Simulation summary

* Cu2MgHfO4 (space group P-3m1): PBE volume 13 Å³/atom
* Mn$_{3}$Fe$_{3}$Ni$_{4}$ (space group P4/mmm), uniaxial strain ε = +2.4% along [110]: PBEsol (remark: doubtful) volume 11 Å³/atom
* Li$_{3}$SbS$_{4}$ (lithium thioantimonate) (space group I-43m): MACE-MPA-0 (machine-learned potential) volume 20 Å³/atom
* Sc$_{2}$InAlN$_{4}$ (space group R-3m): PET-OMat-S (machine-learned potential) volume 11 Å³/atom
* RbPbI$_{2}$Br (space group Pmmm), pressure: 1.5 GPa: revTPSS volume 41 Å³/atom
* Li2TiMoO6 (space group Pmm2): PET-OMat-S (machine-learned potential) volume 12 Å³/atom
* SiC (silicon carbide) (space group Cm): PBE volume 11 Å³/atom; vs measured: SiC (R3m): volume 10.33 Å³/atom (diffraction)
* Ba$_{2}$SnTiO$_{6}$ (space group P4/mmm), biaxially strained by +0.5% in the (110) plane: PET-OMat-S (machine-learned potential) volume 14 Å³/atom
* Cr3TaCN3 (space group P3m1), -1.6% uniaxial strain along [0001]: PET-MAD-S 1.6 (machine-learned potential) volume 9 Å³/atom
* IrPdGe$_{2}$ (space group Pmc2$_{1}$): PET-OMAD-S (machine-learned potential) volume 16 Å³/atom
* rutile titania, uniaxial strain ε = -2% along [001]: GFN1-xTB (tight binding) volume 9 Å³/atom; vs measured: unstrained TiO2 (P42/mnm): volume 10.39 Å³/atom (diffraction)
* GeMoP$_{2}$F$_{4}$ (space group Amm2): PET-MAD-S 1.6+D3(BJ) (machine-learned potential) volume 21 Å³/atom
* SrBaZr$_{2}$O$_{6}$ (space group I-42m): MACE-MPA-0 (machine-learned potential) volume 15 Å³/atom
* Fe3Co3Cd2C2 (space group P4mm): PET-OMat-S (machine-learned potential) volume 11 Å³/atom
* HfTaC$_{2}$ (space group P-4m2): r2SCAN+rVV10 volume 15 Å³/atom
* ordered Mg$_{0.125}$Zn$_{0.875}$O (space group Pm), uniaxial strain ε = -1.6% along [010]: rigid-ion Morse (force field) volume 12 Å³/atom
* CoIr$_{3}$Ni$_{2}$Si$_{3}$ (space group P3m1): PBEsol volume 13 Å³/atom
* W3Cu (space group Cmmm), at 4.5 GPa: PBEsol volume 15 Å³/atom
* rutile vanadium dioxide (space group P4$_{2}$/mnm), uniaxial strain ε = -0.5% along [001]: PET-OMat-S (machine-learned potential) (remark: doubtful: it relaxed to a cell whose proportions differ from the given one's by over 8%) volume 10 Å³/atom; vs measured: unstrained VO2 (P42/mnm): volume 9.77 Å³/atom (diffraction)
* NiCo$_{3}$Si$_{8}$ (space group Cmmm), biaxially strained by -0.8% in the (010) plane: PBE volume 13 Å³/atom
* Zn4SiGe3N8 (space group P1), -2.4% uniaxial strain along [010]: r2SCAN+D3(BJ) volume 11 Å³/atom
* LiBeAs (space group P4/nmm): r2SCAN+D3(BJ) volume 14 Å³/atom; vs measured: volume 14.57 Å³/atom (diffraction)
* Ag2ZnPbS4 (space group I-42m): PBE volume 24 Å³/atom
* ScCu$_{2}$InO$_{4}$ (space group P-3m1), biaxially strained by -2% in the (0001) plane: PET-OMAD-S+D3(BJ) (machine-learned potential) volume 12 Å³/atom